Simulation summary

Within GGA-PBE, orthorhombic Al4PSb3 [Pmm2, no. 25] is found to have a ΔH_f of -0.24 eV per atom.
Within HSE06@PBE, tetragonal AgH4NaPd [P4/nmm, no. 129] is found to have a calculated energy band gap of 1.53 eV.
Within GGA-PBEsol, tetragonal Cu2HgS4Ti [I-42m, no. 121] is found to have an electron effective mass of 0.64 m₀.
Within GGA-PBE, A15 AuNb3 (remark: without LO-TO splitting) is found to have a highest-frequency Γ mode without LO–TO splitting of 215 cm⁻¹.
WMo3S8 [Cm] was studied in PBE+D3(BJ), where its incompressibility equals 62 GPa.
21R-CSi (biaxially strained by +0.5% in the (11-20) plane) was studied in PBE+D3, where its hole conductivity effective mass (directional harmonic mean) equals 0.630 m₀, its strain energy E_s equals 0.907 meV per atom and its half-trace of the in-plane stress tensor (compression negative) equals 2.728 GPa. Experiment gives unstrained CSi (4H, P63mc) a hole mass of 1 m_e (300 K).
Al was studied in GGA-PBE, where its a-axis lattice constant equals 4.039 Å, its mass per unit volume equals 2.719 g cm⁻³ and its average nearest-neighbor distance equals 2.856 Å. In experiments on it, a = 4.05 Å (fcc) and the density is 2.7 g/cm³ (fcc).
Within GGA-PBEsol, tetragonal AlCdZn [P4mm, no. 99] (-2% [110] uniaxial strain) is found to have an a-axis lattice constant of 2.890 Å, a unit cell dimension c of 6.427 Å, a mass per unit volume of 6.336 g cm⁻³, an average nearest-neighbor distance of 2.670 Å, a distance from zinc to the closest atom in its first coordination shell of 2.677 Å and a longest Zn bond length in the first coordination shell of 2.890 Å.